First-principles data

Formula; Space group; Case; Theory; Result; experimental value
HfZrN; Pm; +0.75% biaxial strain parallel to (001); PET-OMat-S (machine-learned potential); "E(ε) − E(0) 1.622 meV atom⁻¹; half-trace of the in-plane stress tensor (compression negative) 2.193 GPa"; -
GaAlO3; Cm; -3% (001) biaxial strain, out-of-plane dimension fixed; DFT (PBE); calculated VBM–CBM gap 3.33 eV; GaAlO3 (alloy, R-3c): band gap 6.45 eV (film, XPS energy-loss onset)
La2AlGaO6; R-3; at 10 GPa; DFT (PBE); dilatation ΔV/V -5.090 %; -
theta-tantalum nitride; -; under 6 GPa; PET-OMat-S (machine-learned potential); atomic volume 10.8 Å³ per atom; TaN (P-6m2) at ambient pressure: volume 10.78 Å³/atom (diffraction)
BiFeO3 (bismuth ferrite); R3c; +1% biaxial strain parallel to (10-10); HSEsol; magnetic moment 1.00 μB/atom; BiFeO3 (perovskite): saturation moment per atom 0.01 μB (in a saturating field, 5 K, weak ferromagnetism of canted antiferromagnet, epitaxial film, SQUID magnetometry)
PtS2 (platinum disulfide); P-3m1; -; GFN1-xTB (tight binding); atomic volume 16.1 Å³ per atom; volume 18.26 Å³/atom (diffraction)
Cd4SeSTe2; Pm; +1.2% biaxial strain in the (001) plane; DFT (r2SCAN); atomic volume 31.4 Å³ per atom; -
TaVCN; Pmm2; +0.75% uniaxial strain parallel to [100]; MACE-MPA-0 (machine-learned potential); atomic volume 10.2 Å³ per atom; -